Computed values

r2SCAN+U predicts that monoclinic Be1 Cu3 Fe8 O16 in C2, monoclinic has a cell volume per atom of 10.3 Å³ per atom. Experiment gives CaCl2 (Pnnm) a volume of 28.09 Å³/atom (diffraction). r2SCAN gives CaCl2 in P42/mnm a cell volume per atom of 28.5 Å³ per atom. As measured, ZnAl2S4 (Fd-3m) has a volume of 17.88 Å³/atom (diffraction). r2SCAN predicts that ZnAl2S4 in Cmc21 has a cell volume per atom of 23.2 Å³ per atom. r2SCAN gives BaCaPtAs2 in C2/m a cell volume per atom of 25.7 Å³ per atom. r2SCAN predicts that BaZn2S3 in Pca21 has a cell volume per atom of 24.5 Å³ per atom. r2SCAN gives monoclinic Al2 Si1 in P2₁/m, monoclinic a cell volume per atom of 17.7 Å³ per atom. r2SCAN gives monoclinic Ag1 Fe3 Ru3 in C2/m, monoclinic a cell volume per atom of 13.5 Å³ per atom. r2SCAN gives TaRh3Si in P63/mmc a cell volume per atom of 15.2 Å³ per atom. r2SCAN predicts that orthorhombic Ga3 Lu1 O6 in Pna2₁, orthorhombic has a cell volume per atom of 11.0 Å³ per atom. r2SCAN+rVV10 gives triclinic Ir1 Mo3 Te5 in P1̄, triclinic a cell volume per atom of 27.4 Å³ per atom. Experimentally, Mg1 O3 Si1 (Pbca) has a volume of 10.42 Å³/atom (diffraction). SCAN gives monoclinic Mg1 O3 Si1 in P2₁, monoclinic a cell volume per atom of 13.5 Å³ per atom. r2SCAN+rVV10 gives triclinic F8 Ru1 Zr1 in P1̄, triclinic a cell volume per atom of 13.1 Å³ per atom. r2SCAN predicts that KBa3La4V8O24 in P4/mmm has a cell volume per atom of 11.8 Å³ per atom. r2SCAN+rVV10 gives orthorhombic Fe1 La2 S4 in Pnma, orthorhombic a cell volume per atom of 24.1 Å³ per atom. r2SCAN+rVV10 predicts that monoclinic Bi1 In5 Se1 in C2/m, monoclinic has a cell volume per atom of 28.9 Å³ per atom. r2SCAN+rVV10 gives trigonal Ga1 Nb1 S5 W1 in P3, trigonal a cell volume per atom of 19.9 Å³ per atom. r2SCAN gives rhombohedral Ba2 Cr1 K1 O12 Ru2 Sr1 Ti1 in R3m, rhombohedral a cell volume per atom of 12.9 Å³ per atom. r2SCAN+rVV10 gives LaThC in R-3m a cell volume per atom of 26.1 Å³ per atom. r2SCAN predicts that orthorhombic Mg1 Os2 Zn5 in Amm2, orthorhombic has a cell volume per atom of 14.0 Å³ per atom. r2SCAN predicts that HgCd2TeSe2 in Imm2 has a cell volume per atom of 31.1 Å³ per atom. r2SCAN+rVV10 predicts that monoclinic Ga1 P4 Si2 Zn1 in C2, monoclinic has a cell volume per atom of 19.3 Å³ per atom. r2SCAN+rVV10 gives Ni12OsTa7Te12 in P2/m a cell volume per atom of 19.6 Å³ per atom. r2SCAN gives Al3O4 in C2/c a cell volume per atom of 9.4 Å³ per atom. r2SCAN+rVV10 predicts that orthorhombic O5 Pt1 Se1 in P2₁2₁2₁, orthorhombic has a cell volume per atom of 13.5 Å³ per atom. r2SCAN+U predicts that Zn4TiO5 in P63/mmc has a cell volume per atom of 12.1 Å³ per atom. r2SCAN predicts that triclinic Ba1 In2 O6 Ru1 in P1̄, triclinic has a cell volume per atom of 13.4 Å³ per atom. r2SCAN+rVV10 gives monoclinic Hg2 O1 S1 in P2₁/c, monoclinic a cell volume per atom of 20.7 Å³ per atom. r2SCAN+rVV10 predicts that monoclinic Pd5 Te3 in C2, monoclinic has a cell volume per atom of 20.6 Å³ per atom. r2SCAN predicts that monoclinic Co1 Mo1 N3 Sr1 in P2₁/c, monoclinic has a cell volume per atom of 14.4 Å³ per atom. r2SCAN+rVV10 gives monoclinic Cr1 In1 S5 Zn2 in Cm, monoclinic a cell volume per atom of 19.8 Å³ per atom. r2SCAN predicts that orthorhombic Be2 Ge1 N2 O1 in Cmc2₁, orthorhombic has a cell volume per atom of 8.7 Å³ per atom. r2SCAN+rVV10 predicts that tetragonal Be1 N2 O6 in I4̄2d, tetragonal has a cell volume per atom of 20.6 Å³ per atom.